First-principles data

compound	space group	case	method	remark	result	experiment
magnesium germanium nitride	P3m1, #156	-	GGA-PBEsol	-	K_0 140 GPa	-
ScZn5	P6/mmm, #191	-	MACE-MPA-0 (machine-learned potential)	without LO-TO splitting	highest optical phonon frequency at Γ 266 1/cm	-
CSi2O6	C222, #21	-	SevenNet-0 (machine-learned potential)	-	ΔE_f -2.14 eV/atom	-
GaAl2P3	I-4m2, #119	-2% biaxial strain in the (100) plane	DFT-LDA	-	CBM effective mass 0.33 m0	-
CdSnMgO3	P4mm, #99	-	r2SCAN meta-GGA	-	hole conductivity effective mass (directional harmonic mean) 0.670 m0	-
ThRu2	Fd-3m, #227	-1% biaxial strain in the (001) plane	GGA-PBEsol	doubtful: the average over energy may be far from the value at the Fermi level itself, and can even change the other way	mean density of states in a window of roughly ±0.2 eV centred on E_F 1.188 states/eV per atom	-
AuAg2Bi2	Cmce, #64	at 2 GPa	GGA-PBEsol	-	average volume per atom 22.0 Å³ per atom	-
ordered CoSi0.5Ge0.5	P4/mmm, #123	+1% uniaxial strain along [110]	GGA-PBEsol	-	mean density of states in a window of roughly ±0.2 eV centred on E_F 0.829 states/eV per atom; mean Fermi speed 2.855 10⁵ m/s; electron spin polarization in an energy window around E_F -50.47 %; maximum site-projected spin moment 0.587 μ_B	-
ordered BiTe0.5Se0.5	P3m1, #156	+1.5% uniaxial strain along [11-20]	PBE+D3(BJ)	-	lattice parameter along the a axis 4.324 Å; unit cell dimension c 22.98 Å; mass per unit volume 8.285 g/cm^3; average distance from each atom to its closest neighbor 3.014 Å; shortest Bi–X distance (X in the first shell) 2.892 Å; d_max from Bi to its first coordination shell 3.369 Å	-
NaRbNbSe2	P3m1, #156	-	GGA-PBE	-	ΔE_f -0.62 eV/atom	-
ordered Hf0.6Zr0.4N	Immm, #71	-4.5% uniaxial strain along [010]	r2SCAN meta-GGA	-	mean density of states in a window of roughly ±0.2 eV centred on E_F 0.282 states/eV per atom	-
ordered Mg0.5Zn0.5O	Pmc21, #26	+2% uniaxial strain along [100], other dimensions held	GGA-PBEsol	-	strain energy per atom 2.900 meV/atom; applied uniaxial stress (σ > 0 for tension) 3.885 GPa	-
rutile titanium dioxide	P42/mnm, #136	+2.25% biaxial strain in the (001) plane	GGA-PBE	-	lattice parameter along the a axis 4.751 Å; unit cell dimension c 2.931 Å; mass per unit volume 4.009 g/cm^3; average distance from each atom to its closest neighbor 1.958 Å; shortest O–X distance (X in the first shell) 1.958 Å; d_max from O to its first coordination shell 2.061 Å	unstrained TiO2 (rutile, P42/mnm): a = 4.594, c = 2.962 Å, density 4.17 g/cm³
Mg2Pt	P6222	-	SevenNet-l3i5 (machine-learned potential)	-	lowest zone-center optical phonon frequency (negative if imaginary) 33.19 1/cm	-
SnMgGe2N4	Cm	-1.2% biaxial strain in the (001) plane	GGA-PBEsol	-	lattice parameter along the a axis 8.822 Å; unit-cell edge length b 5.509 Å; unit cell dimension c 5.126 Å; mass per unit volume 5.452 g/cm^3; average distance from each atom to its closest neighbor 1.903 Å; shortest N–X distance (X in the first shell) 1.813 Å	-
YMn2GeC	Cmcm, #63	spins ferromagnetic	GGA-PBEsol	-	lattice parameter along the a axis 3.706 Å; unit-cell edge length b 10.53 Å; unit cell dimension c 7.039 Å; mass per unit volume 6.854 g/cm^3; average distance from each atom to its closest neighbor 2.081 Å	-
Mg2HfSnO6	P4/mmm, #123	-	GGA-PBEsol	-	average volume per atom 12.9 Å³ per atom	-
ZrNiGe2Si2	F222, #22	-	GGA-PBE	-	ΔE_f -0.11 eV/atom	-
cubic zirconia	Fm-3m, #225	-	GGA-PBEsol	-	lattice parameter along the a axis 5.067 Å; mass per unit volume 6.291 g/cm^3; average distance from each atom to its closest neighbor 2.194 Å	a = 5.07 Å (fluorite), density 6.09 g/cm³ (cubic, theoretical (fully dense))
WVSSe3	P3m1, #156	on the lattice of WMoSSe3	DFT-LDA	-	mean density of states in a window of roughly ±0.2 eV centred on E_F 0.430 states/eV per atom; electron spin polarization in an energy window around E_F -6.91 %; maximum site-projected spin moment 0.474 μ_B	-
Na2ScBiSb	P4/nmm, #129	+2.4% biaxial strain in the (001) plane	GGA-PBEsol	-	lattice parameter along the a axis 4.333 Å; unit cell dimension c 16.69 Å; mass per unit volume 4.469 g/cm^3; average distance from each atom to its closest neighbor 3.095 Å; shortest Bi–X distance (X in the first shell) 3.074 Å; d_max from Bi to its first coordination shell 3.482 Å	-
HgZnTe2	P-4m2	-	DFT-LDA	without LO-TO splitting	highest optical phonon frequency at Γ 181 1/cm	-
1T-TiSe2	P-3m1	+3% biaxial strain in the (0001) plane	PBE+D3(BJ)	-	average volume per atom 21.4 Å³ per atom	unstrained TiSe2 (P-3m1): volume 21.80 Å³/atom (diffraction)
Heusler FeCo2Ge	Fm-3m	-	GGA-PBE	-	mean Fermi speed 2.881 10⁵ m/s; maximum site-projected spin moment 2.859 μ_B	-
NbMoAs2	Pmm2, #25	+3% biaxial strain in the (010) plane, other dimensions held	GGA-PBE	-	mean density of states in a window of roughly ±0.2 eV centred on E_F 0.468 states/eV per atom; mean Fermi speed 3.457 10⁵ m/s	-
ordered Sb0.5P1.5In	P-6m2, #187	-	PBE+D3	doubtful	mean density of states in a window of roughly ±0.2 eV centred on E_F 0.380 states/eV per atom	-
Nb5Cu4Si4	I4/m, #87	+1% biaxial strain in the (001) plane, other dimensions held	MACE-MPA-0 (machine-learned potential)	-	strain energy per atom 3.455 meV/atom; average in-plane normal stress (+ tensile, − compressive) 3.743 GPa	-
AlCuO2	P63/mmc, #194	on the lattice of ScCuO2	GGA-PBE	-	lowest zone-center optical phonon frequency (negative if imaginary) 76.87 1/cm; mean clamped-ion dielectric constant 5.091; isotropically averaged refractive index n(λ → ∞) 2.256	unstrained AlCuO2 (R-3m): electronic permittivity 3.6 (single crystal, along c, refractive index from interference fringes)
Ba2TiPbO6	Amm2, #38	-	GGA-PBEsol	-	d_max from Ti to its first coordination shell 1.918 Å	-
PtBi4	P4/nbm, #125	+1.8% shear strain between [110] and [001]	WC	-	theoretical electronic band gap 0.00 eV	-
VS2	-	sheet	GGA-PBE	-	E_vac − E_VBM 5.96 eV	-
niobium pentoxide	Pbam, #55	-	GGA-PBE	-	mass per unit volume 3.554 g/cm^3; average distance from each atom to its closest neighbor 1.855 Å; lattice parameter along the a axis 5.731 Å; unit-cell edge length b 12.09 Å; unit cell dimension c 3.584 Å; closest interatomic contact involving niobium 1.800 Å	Nb2O5 (phase not stated): density 4.55 g/cm³